First-principles data

Compound  Space group  System  Method  Remark  Result  experiment
Na2AgSbBr6  R3  -  DFT (r2SCAN)  -  lattice constant a 7.292 Å; lattice constant c 19.63 Å  -
monoclinic ordered HfS1.5Se0.5  No. 6  two-dimensional crystal, 2 layers  MGGAC  -  theoretical band gap 1.51 eV  -
triclinic barium silver selenide (Ba2Ag2Se3)  No. 2  V_Ag (q = 0) center (site 2 of 2), 28-atom cell  hybrid DFT (HSE06)  -  theoretical widest gap near the Fermi level 2.144 eV; theoretical gap between filled and empty levels 0.000 eV  -
hexagonal intermetallic Zr2CrTi3  No. 194  -  DFT-PBEsol  -  theoretical band gap 0.00 eV  -
tetragonal intermetallic ScAg4  No. 87  (110) surface, 13.8 Å film  DFT (r2SCAN)  -  density of states within about 0.2 eV of the Fermi level 0.533 states/eV per atom  -
orthorhombic calcium niobium nitride (Ca2NbN3)  No. 36  -  DFT (r2SCAN)  -  lattice constant a 11.35 Å; lattice constant b 6.727 Å; lattice constant c 5.075 Å  -
hexagonal NbMo3S4Se4  No. 187  -  MS-PBEl  -  density of states within about 0.4 eV of the Fermi level 0.219 states/eV per atom  -
Nb2AuC  R3m  (11-20) surface, 4.7 Å film  PET-OMat-S (machine-learned potential)  -  surface energy 2.06 J/m2  -
monoclinic Cd4Zn3SeS6  No. 5  close pair  hybrid DFT (HSE06)  -  theoretical widest gap near the Fermi level 2.238 eV; theoretical gap between filled and empty levels 2.238 eV; interaction energy of the pair (negative for attraction) -0.014 eV  -
tetragonal intermetallic CaAu2GaAl  No. 129  (100) surface, 6.5 Å film  DFT (r2SCAN)  -  work function 3.94 eV  -
monoclinic magnesium manganese selenide (Mg2MnSe3)  No. 8  -  hybrid DFT (HSE06)  not the ground state  theoretical widest gap near the Fermi level 2.831 eV; theoretical gap between filled and empty levels 2.831 eV; largest spin moment on one atom 4.499 μB  -
Zn2HfO4  Pbam  -  DFT (LDA)  doubtful: it includes the strain energy of another functional's geometry  formation energy -2.53 eV/atom  -
rhombohedral intermetallic TaWCo9Cu  No. 160  Zr_Ta center, 1 in 4  SevenNet-l3i5 (machine-learned potential)  -  substitution energy 0.33 eV  -
hexagonal intermetallic LaPd2Al3  No. 191  Pd_Al (q = 0) center, 36-atom cell, from the pure elements  DFT-PBEsol  -  formation energy 0.01 eV  -
YScIn6  P4/mmm  Ge substituting for In (next to 8 In and 4 Y), 1 in 24  DFT-PBEsol  -  substitution energy -0.03 eV  -
Co5NiCu2  Pmm2  -  HISS  doubtful: the cells may be in different spin or electronic states, so their differences needn't come from the stated change  density of states within about 0.4 eV of the Fermi level 0.205 states/eV per atom; spin polarisation near the Fermi level -0.98 %; largest spin moment on one atom 2.222 μB  -
tetragonal intermetallic Ti4MnCo5  No. 123  (110) surface, 6.2 Å film  DFT (r2SCAN)  doubtful  density of states within about 0.2 eV of the Fermi level 0.729 states/eV per atom; spin polarisation near the Fermi level -17.65 %; largest spin moment on one atom 3.793 μB  -
ordered Hf0.25Zr0.25Ti0.5S2  -  Sb_Ti center in a sheet, 1 in 6  DFT (r2SCAN)  -  work function 6.10 eV  -
orthorhombic ytterbium nickel carbide (YbNiC2)  No. 38  -  mBEEF  4f levels left out  theoretical band gap 0.00 eV  -
rhombohedral intermetallic Pt2Sn3  No. 167  Pb_Sn center, 1 in 18  hybrid DFT (HSE06)  -  density of states within about 0.4 eV of the Fermi level 0.334 states/eV per atom  -
monoclinic intermetallic Pd3Ni7  No. 12  -  MEAM (force field)  without LO-TO splitting  highest zone-center phonon frequency 273 cm-1  -
tetragonal Sc4AsSe4  No. 87  (110) surface, 12.0 Å film  GAM  -  work function 3.80 eV  -
trigonal intermetallic YZr3Al8  No. 156  V_Al (q = 0) center (site 2 of 4), 36-atom cell  DFT (r2SCAN)  doubtful: the result may have an error that comes from the set-up or the analysis  mean outward shift of the defect site's first shell of neighbours -0.020 Å  -
ScZr2N3  P-3m1  (10-10) surface, 8.3 Å film  DFT-PBEsol  -  surface energy 3.33 J/m2  -
copper tin bromide (Cu2SnBr6)  -  two-dimensional crystal  r²SCAN+D3(BJ)  -  electron affinity 5.39 eV  -
orthorhombic gold tin bismuth antimonide (Au6Sn2Bi3Sb)  No. 38  -  DFT (r2SCAN)  -  bulk modulus 78 GPa  -
rhombohedral magnesium platinum oxide (MgPt3O8)  No. 166  two-dimensional crystal, 2 layers  r²SCAN+D3(BJ)  -  mean distance to the nearest neighbour 1.993 Å; height between the outermost atoms 6.247 Å; mean spacing of the layers 4.280 Å  -
HgZn3Te4  Pmn21  S substituting for Te (site 1 of 3), 1 in 16  r²SCAN+rVV10  -  substitution energy -0.48 eV  -
orthorhombic strontium platinum aluminum silicide (Sr2Pt4AlSi3)  No. 21  Ba_Sr center, 1 in 6  PET-OMat-S (machine-learned potential)  -  substitution energy 0.65 eV  -
Cr3Si-type Nb3Pt  -  Rh_Pt center, 1 in 8  MS-PBEl  -  density of states within about 0.4 eV of the Fermi level 1.062 states/eV per atom  -
Heusler SmCu2In  -  -  DFT-PBEsol  not the ground state  volume 18.4 Å³/atom  volume = 19.07 Å³/atom (diffraction)
MoP2  Cmc21  -  DFT-PBEsol  -  lattice constant a 3.124 Å; lattice constant b 11.14 Å; lattice constant c 4.951 Å  a = 3.13, b = 11.12 Å (single crystal, single-crystal X-ray diffraction, on the paper's own axes)